r2SCAN+rVV10 gives KSr2Mg2O2F5 (space group I4/mmm) an average volume per atom of 13 Å³ per atom.
r2SCAN+D4 gives rock-salt GeS (space group Fm-3m) an average volume per atom of 19 Å³ per atom. When GeS (Pnma) is measured, the volume is 20.48 Å³/atom (diffraction).
r2SCANh predicts that Y3TaO7 (space group C2221) has an average volume per atom of 13 Å³ per atom. In experiments on Y3TaO7 (C2221), the volume is 13.17 Å³/atom (diffraction).
r2SCAN+D4 predicts that V2W3O14 (space group R-3m) has an average volume per atom of 14 Å³ per atom.
r2SCAN predicts that Co3CuSi4 (space group R3) has an average volume per atom of 11 Å³ per atom.
r2SCAN+U gives Al2WO6 (space group P42/mnm) an average volume per atom of 10 Å³ per atom.
r2SCAN predicts that TiFeSb (space group Pnma) has an average volume per atom of 17 Å³ per atom.
r2SCAN gives Ca2SnGeS4 (space group P31) an average volume per atom of 24 Å³ per atom.
r2SCAN predicts that BaNiP (space group P63/mmc) has an average volume per atom of 22 Å³ per atom.
r2SCAN+rVV10 predicts that Mg5Sc10HfZrTe21Se3 (space group P3m1) (no spin) has an average volume per atom of 31 Å³ per atom.
rev-vdW-DF2 predicts that GeS2 (space group P42/nmc) has an average volume per atom of 22 Å³ per atom. When GeS2 (I-42d) is measured, the volume is 22.88 Å³/atom (diffraction).
r2SCAN+rVV10 predicts that TiSn2O4 (space group P42/mbc) has an average volume per atom of 15 Å³ per atom.
r2SCANh gives Cu15Mg8GaSi8Se24S8 (space group P1) an average volume per atom of 21 Å³ per atom.
r2SCAN gives Mn2FeAu2 (space group I4/mmm) an average volume per atom of 16 Å³ per atom.
r2SCAN gives La4Ni2O9 (space group P42/nnm) an average volume per atom of 13 Å³ per atom.
r2SCAN gives CsTi4Ru10Al4Sb2 (space group I4/mmm) an average volume per atom of 17 Å³ per atom.
r2SCAN predicts that ZnAlPS (space group Cc) has an average volume per atom of 20 Å³ per atom.
revTPSS gives Co3Si (space group Fm-3m) an average volume per atom of 10 Å³ per atom.
PBEsol predicts that AcInTe (space group P4/nmm) has an average volume per atom of 32 Å³ per atom.
r2SCAN predicts that Ti9Be4C9 (space group R-3m) has an average volume per atom of 9 Å³ per atom.
r2SCAN+rVV10 predicts that Mg8MoSn7Sb15I (space group P1) has an average volume per atom of 34 Å³ per atom.
r2SCAN gives Ba5LaTh25P32 (space group P2/m) an average volume per atom of 27 Å³ per atom.
PBEsol predicts that Hf9C6As4 (space group P-3m1) has an average volume per atom of 15 Å³ per atom.
r2SCAN predicts that Na7O(O2)(PO4) (space group P213) has an average volume per atom of 13 Å³ per atom.
r2SCAN+rVV10 predicts that Ga5As3S3 (space group Pna21) has an average volume per atom of 23 Å³ per atom.
r2SCAN gives NaInS2 (space group R-3m) an average volume per atom of 21 Å³ per atom. As measured, it has a volume of 20.76 Å³/atom (diffraction).
r2SCAN gives YBiO4 (space group I41/a) an average volume per atom of 13 Å³ per atom.
r2SCAN gives Li19Cd10In2Sn8SbS39 (space group P1) an average volume per atom of 23 Å³ per atom.
r2SCAN+rVV10 predicts that Ba2Ir9Al9 (space group P4/nmm) has an average volume per atom of 17 Å³ per atom.
r2SCAN+U gives beta′-MoO3 (space group P21/c) an average volume per atom of 13 Å³ per atom. Experimentally, it has a volume of 13.18 Å³/atom (diffraction).
r2SCAN predicts that ScWCN (space group P63mc) has an average volume per atom of 11 Å³ per atom.
rev-vdW-DF2 gives PdXe35 (space group P-6m2) an average volume per atom of 58 Å³ per atom.